{"formula": "orthorhombic AgAlSe2 (silver aluminum selenide)", "sg": "#38", "xc": "r2SCAN+D3(BJ)", "electronic DOS in a window of about ±0.4 eV centered on the Fermi energy [states/eV per atom]": 0.133}
{"formula": "monoclinic Cs2KRbTe6", "sg": "#8", "xc": "LDA", "remark": "doubtful: it includes the strain energy of another functional's geometry", "formation energy per atom [eV/atom]": -0.70}
{"formula": "tetragonal F2OSb2Sr2Ti2", "sg": "#139", "case": "+2.25% biaxial strain in the (001) plane", "xc": "PBEsol", "remark": "without LO-TO splitting", "ω_max(Γ) [cm^-1]": 413}
{"formula": "tetragonal PF5 (phosphorus pentafluoride)", "sg": "#85", "xc": "HSE06+D3", "electron band mass [m_0]": 0.85}
{"formula": "Ti2NbMoCo4Al4", "sg": "Cm", "xc": "r²SCAN", "electronic DOS in a window of about ±0.4 eV centered on the Fermi energy [states/eV per atom]": 0.631}
{"formula": "tetragonal SrSnO3", "sg": "I4/mcm", "case": "-3.6% uniaxial strain along [110]", "xc": "r²SCAN", "calculated band gap [eV]": 2.74, "observed": "unstrained SrSnO3 (Pnma): band gap 3.88 eV (powder, optical absorption edge)"}
{"formula": "tetragonal AgGaHg2Te4", "sg": "#82", "xc": "r²SCAN", "Hill shear modulus [GPa]": 15.45, "Young's modulus E in the Hill approximation [GPa]": 41.40, "single-crystal elastic constant C11 [GPa]": 55.72, "single-crystal elastic constant C12 [GPa]": 36.70, "single-crystal elastic constant C13 [GPa]": 36.97, "single-crystal elastic constant C33 [GPa]": 55.30}
{"formula": "cubic Cd3V", "sg": "#221", "case": "-1.5% uniaxial strain along [110]", "xc": "r²SCAN", "remark": "not the ground state", "electronic DOS in a window of about ±0.2 eV centered on the Fermi energy [states/eV per atom]": 0.637, "average band velocity magnitude at E_F [10⁵ m/s]": 4.872, "spin polarization near the Fermi level [%]": 23.96, "largest single-site spin moment (m_max) [μB]": 2.705, "strain-induced change in total energy [meV per atom]": 0.789, "uniaxial tensile stress (negative in compression) [GPa]": -1.125}